First-principles data

C₄H₁₂F₄O₂S₂Sn₂ in P-1, at 4.5 GPa
functional: PBEsol0
calculated direct gap Eg,dir: 5.756 eV

C₂₆H₁₂F₂N₂O₄ in P2₁/c, at 1 GPa
functional: HISS
calculated band gap: 2.61 eV

VNi₂Al in P4/mmm, under biaxial strain of +1% in the (001) plane
functional: DFT-PBEsol
remark: without LO-TO splitting
highest-frequency Γ mode without LO–TO splitting: 331 cm⁻¹

R-Nb₂O₅
functional: rVV10
volume: 14.4 A^3/atom
lab value: volume = 14.64 Å³/atom (diffraction)

Pt2Cu2Mn in R-3m
functional: r2SCAN+rVV10
remark: not the ground state
DOS within ~0.2 eV of EF: 0.557 states/eV per atom
spin polarisation near the Fermi level: -26.06 %
largest single-site spin moment (m_max): 3.802 μ_B

Ni₂AgAl₄ in R-3m
functional: DFT-r2SCAN
ρ_calc: 4.952 g/cm³
mean nearest-neighbor separation: 2.434 angstrom
unit cell dimension a: 3.870 angstrom
lattice constant c: 25.84 angstrom
average Ag-site bond length (8 nearest neighbors): 2.776 angstrom

YLa₂O₄Cl in P4/mmm
functional: SevenNet-l3i5 (machine-learned potential)
ΔHf: -3.28 eV atom⁻¹

W₅MoN₆ in P3m1, under biaxial strain of -1% in the (0001) plane
functional: DFT-PBEsol
DOS within ~0.4 eV of EF: 0.648 states/eV per atom
strain energy: 3.374 meV/atom
⟨σ∥⟩ (tension positive): -4.775 GPa

TlOBr in Pmmn
functional: PBEsol+D3(BJ)
calculated band gap: 0.68 eV

ZrGeO₄ in C2/m
functional: DFT-PBEsol
lowest photon energy hν with α ≥ 10 μm⁻¹: 4.505 eV
R at 589 nm: 12.95 %
n at 589 nm: 2.124
k at 589 nm: 0.000
n at 193 nm: 2.229
k at 193 nm: 1.062

RhNi₃Cu₄ in I4/mmm
functional: DFT-r2SCAN
remark: doubtful
ΔHf: 0.09 eV atom⁻¹

Pt3PdCo4 in P4mm, spins ferromagnetic
functional: DFT-PBEsol
unit cell dimension a: 2.660 angstrom
lattice constant c: 14.50 angstrom
ρ_calc: 15.02 g/cm³
mean nearest-neighbor separation: 2.552 angstrom

La₄SnPbO₁₀ in P2/m
functional: DFT-PBEsol
volume: 13.6 A^3/atom

CCl₃F₃Si in C2/m, at 2 GPa
functional: r2SCAN+D4
directional harmonic mean hole mass ⟨1/mh*⟩⁻¹: 2.115 m_0

RuNi₂Al₃ in P-3m1, under biaxial strain of +1.5% in the (11-20) plane
functional: DFT-r2SCAN
DOS within ~0.2 eV of EF: 0.495 states/eV per atom
strain energy: 5.805 meV/atom
⟨σ∥⟩ (tension positive): 4.842 GPa

ZrP₂O₆H₂ in P-3m1, under biaxial strain of +1.6% in the (0001) plane
functional: rev-vdW-DF2
volume: 12.7 A^3/atom
lab value: unstrained ZrP2O6H2 (P-3m1): volume = 12.89 Å³/atom (diffraction)